{"formula": "AlNbTiC", "sg": "P-3m1", "case": "+1.5% biaxial strain parallel to (0001)", "xc": "PBEsol", "cell volume per atom [A^3/atom]": 14.3}
{"formula": "ErReAg4", "sg": "F-43m", "xc": "PET-OMat-S (machine-learned potential)", "cell volume per atom [A^3/atom]": 18.9}
{"formula": "Ga2BP3", "sg": "P3m1", "xc": "r²SCAN", "cell volume per atom [A^3/atom]": 17.3}
{"formula": "CdCaO2", "sg": "P4/mmm", "case": "+2.4% biaxial strain parallel to (001)", "xc": "PBE", "cell volume per atom [A^3/atom]": 14.3}
{"formula": "FeCoB", "sg": "Ima2", "case": "-0.75% biaxial strain in the (001) plane", "xc": "MACE-MPA-0 (machine-learned potential)", "cell volume per atom [A^3/atom]": 8.7}
{"formula": "BaAu5", "sg": "P6/mmm", "xc": "PET-OMAD-S (machine-learned potential)", "cell volume per atom [A^3/atom]": 21.4, "observed": "volume 21.23 Å³/atom (diffraction)"}
{"formula": "NbLuO4", "sg": "P-4m2", "xc": "PBE", "cell volume per atom [A^3/atom]": 11.5}
{"formula": "Rh2ThSi2", "sg": "I4/mmm", "case": "+2.4% biaxial strain parallel to (100)", "xc": "PET-OMat-S (machine-learned potential)", "cell volume per atom [A^3/atom]": 17.7}
{"formula": "cubic ReO3", "xc": "PET-OMat-S (machine-learned potential)", "cell volume per atom [A^3/atom]": 13.6, "observed": "volume 13.02 Å³/atom (diffraction)"}
{"formula": "NiGe", "sg": "F-43m", "xc": "PBEsol", "cell volume per atom [A^3/atom]": 18.0, "observed": "NiGe (Pnma): volume 13.40 Å³/atom (diffraction)"}
{"formula": "InScN2", "sg": "R-3m", "xc": "PET-MAD-S 1.6+D3(BJ) (machine-learned potential)", "cell volume per atom [A^3/atom]": 11.8}
{"formula": "MoZrN2", "sg": "R-3m", "case": "-0.75% biaxial strain parallel to (0001)", "xc": "PET-MAD-S 1.6 (machine-learned potential)", "cell volume per atom [A^3/atom]": 11.0}
{"formula": "ZrPbLa2O6", "sg": "R32", "xc": "PBEsol", "cell volume per atom [A^3/atom]": 17.0}
{"formula": "MnNb2Si6", "sg": "C222", "case": "+2% biaxial strain parallel to (001)", "xc": "MACE-MPA-0 (machine-learned potential)", "cell volume per atom [A^3/atom]": 14.2}
{"formula": "Zr2BiKO6", "sg": "Fm-3m", "xc": "MACE-MPA-0 (machine-learned potential)", "cell volume per atom [A^3/atom]": 14.6}
{"formula": "SnCdO3", "sg": "R32", "case": "[1-100] axis strained uniaxially by +1.5%", "xc": "PET-MAD-S 1.6+D3(BJ) (machine-learned potential)", "cell volume per atom [A^3/atom]": 12.8}
{"formula": "Rh3Si2", "sg": "P-3m1", "case": "-1% biaxial strain in the (0001) plane", "xc": "MACE-MPA-0 (machine-learned potential)", "cell volume per atom [A^3/atom]": 14.0}
{"formula": "SnO", "sg": "Pmn2_1", "xc": "rev-vdW-DF2", "cell volume per atom [A^3/atom]": 19.0, "observed": "SnO (P4/nmm): volume 17.46 Å³/atom (diffraction)"}
{"formula": "WP", "sg": "P-6m2", "xc": "r²SCAN", "cell volume per atom [A^3/atom]": 14.5, "observed": "WP (Pnma): volume 14.39 Å³/atom (diffraction)"}
{"formula": "Pd", "sg": "Fm-3m", "xc": "PBE", "cell volume per atom [A^3/atom]": 15.3, "observed": "volume 14.75 Å³/atom (diffraction)"}
{"formula": "WSnO5", "sg": "I4mm", "case": "3 GPa", "xc": "PET-OMat-S (machine-learned potential)", "cell volume per atom [A^3/atom]": 18.7}
{"formula": "L10 CoNi", "sg": "P4/mmm", "case": "at 10 GPa", "xc": "SevenNet-0 (machine-learned potential)", "cell volume per atom [A^3/atom]": 10.2}
{"formula": "α-GeTe", "sg": "R3m", "case": "3 GPa", "xc": "MACE-MPA-0 (machine-learned potential)", "remark": "doubtful", "cell volume per atom [A^3/atom]": 25.7, "observed": "GeTe (Fm-3m) at ambient pressure: volume 26.81 Å³/atom (diffraction)"}
{"formula": "Ni5Fe3Mn2", "sg": "P2/m", "case": "-3% biaxial strain parallel to (001)", "xc": "PBE", "cell volume per atom [A^3/atom]": 11.2}
{"formula": "In2PSb", "sg": "R3m", "case": "-2% biaxial strain in the (0001) plane", "xc": "PBE", "cell volume per atom [A^3/atom]": 30.4}
{"formula": "Al2Ga4N3P3", "sg": "P3m1", "xc": "CHGNet 0.3.0 (machine-learned potential)", "cell volume per atom [A^3/atom]": 15.6}
{"formula": "ZnCd2Te3", "sg": "I-4m2", "case": "4 GPa", "xc": "SevenNet-0+D3(BJ) (machine-learned potential)", "cell volume per atom [A^3/atom]": 30.0}
{"formula": "ZnHgS2", "sg": "P3m1", "xc": "Stillinger-Weber (force field)", "cell volume per atom [A^3/atom]": 22.3}
{"formula": "Li2MgSiS4", "sg": "Pmn2_1", "xc": "PBE", "cell volume per atom [A^3/atom]": 20.5}
{"formula": "RbKMnF4", "sg": "I4mm", "xc": "PBE", "cell volume per atom [A^3/atom]": 18.0}
{"formula": "PdNi3Ge4", "sg": "Pm", "case": "at 6 GPa", "xc": "PBE", "cell volume per atom [A^3/atom]": 13.9}
{"formula": "Ir2ZnB2", "sg": "I4/mmm", "xc": "SevenNet-l3i5 (machine-learned potential)", "remark": "doubtful: it relaxed to a cell whose proportions differ from the given one's by over 8%", "cell volume per atom [A^3/atom]": 11.8, "observed": "volume 11.08 Å³/atom (diffraction)"}